Task: estimate the HSE03 result for KNbS2 in P-6m2.
Answer: calculated smallest direct gap 1.505 eV

Task: estimate the HSE06 result for PbBi$_{2}$S$_{4}$ in #166.
Answer: calculated smallest direct gap 1.343 eV

Task: estimate the HSEsol result for InGa6As5Sb2 in Imm2 (-2% biaxial strain in the (001) plane).
Answer: calculated smallest direct gap 0.618 eV, energy relative to the unstrained cell 7.161 meV/atom and mean in-plane stress, positive in tension -2.392 GPa

Q: What does LDA give for CsKSe in P4/nmm (on the lattice of CsKS)?
A: The calculated smallest direct gap is 2.030 eV.

Q: What does HSE06 give for MgSc$_{2}$SiN$_{4}$ in #121?
A: The calculated smallest direct gap is 4.121 eV.

Q: What does r2SCAN0 give for RbNa$_{2}$H$_{3}$ in #71 (+1.5% axial strain in the [001] direction)?
A: The calculated smallest direct gap is 5.108 eV, the energy relative to the unstrained cell is 0.404 meV/atom and the uniaxial stress, positive in tension is 0.468 GPa.

Q: What does HSE06 give for α-silver gallium oxide (-1% (0001) biaxial strain)?
A: The calculated smallest direct gap is 3.403 eV.
Experimentally, unstrained AgGaO2 (Pna21) has a band gap of 2.19 eV (powder).

Q: What does HSE06 give for Li$_{2}$CaOS in #123?
A: The calculated smallest direct gap is 4.295 eV.

Task: estimate the HSE06 result for strontium pyrophosphate in #12.
Answer: calculated smallest direct gap 7.021 eV

Task: estimate the HSE06+D3(BJ) result for SNF in P-421c (at 2 GPa).
Answer: calculated smallest direct gap 5.207 eV

Task: estimate the AM05 result for TlBr$_{2}$I in #194.
Answer: calculated smallest direct gap 1.850 eV

Task: estimate the GW (G₀W₀@HSE06) result for TlInSeI$_{6}$ in #82.
Answer: calculated smallest direct gap 2.393 eV

Q: What does LDA give for ordered AgIn$_{0.5}$Ga$_{0.5}$Se$_{0.5}$Te$_{1.5}$ in #1 (remark: doubtful: the gap is so narrow that the bands may be crossed or inverted)?
A: The calculated smallest direct gap is 0.085 eV.

Task: estimate the CAM-B3LYP result for LiSrAs in P-6m2 (on the lattice of LiSrP).
Answer: calculated smallest direct gap 4.317 eV

Task: estimate the HSE12s result for BeZn$_{2}$STe$_{2}$ in #186 (+1.5% (11$\bar{2}$0) biaxial strain).
Answer: calculated smallest direct gap 1.375 eV

Q: What does optB88-vdW give for 2H-gallium(II) sulfide (+3% axial strain in the [11$\bar{2}$0] direction)?
A: The calculated smallest direct gap is 0.968 eV.
In the lab, unstrained GaS (P63/mmc) shows a smallest direct gap of 2.79 eV (powder, diffuse reflectance).